DFT results

Formula, Symmetry, Case, Functional, Remark, Calculated min. direct gap [eV], measured
scandium orthoniobate, P-4m2, -, GW (G0W0 from PBE), -, 3.354, "ScNbO4 (monoclinic wolframite-type, P2/c): band gap = 4.8 eV (powder, UV-vis diffuse reflectance)"
GeSi3, Imm2, +0.5% biaxial strain in the (010) plane, PBE0@PBE, -, 1.793, -
tantalum(V) oxide, Cmmm, +1.5% uniaxial strain along [010], GLLB-SC, -, 5.079, "unstrained Ta2O5 (Amm2): band gap = 4.0 eV (powder, diffuse reflectance)"
BiSbTe3, -, isolated sheet, HSE06@PBE, -, 1.393, -
tungsten(IV) telluride, -, "isolated sheet, +1% biaxial strain in its plane", DFT (LDA), -, 1.103, -
Hf2Zr2S3Se5, P3m1, +3% biaxial strain in the (0001) plane, PW91, -, 0.937, -
Sc4AlN5, R-3m, -, BLYP, -, 1.451, -
InScSi2O7, C2, -, DFT-PBEsol, -, 3.587, -
Te2Se7, P1, at 1 GPa, DFT-PBEsol, doubtful: the gap is so narrow that the bands may be crossed or inverted, 0.104, -
NaAlAsI, Fmmm, +0.5% biaxial strain in the (010) plane, HSE06@PBE, -, 2.057, -
zinc-blende lithium bromide, -, -, GW (G0W0 from PBE), -, 7.404, "LiBr (rock salt, Fm-3m): band gap = 7.6 eV (mostly low-temperature values)"
rutile iron difluoride, P42/mnm, +1% uniaxial strain along [100], DFT-PBE, -, 0.374, -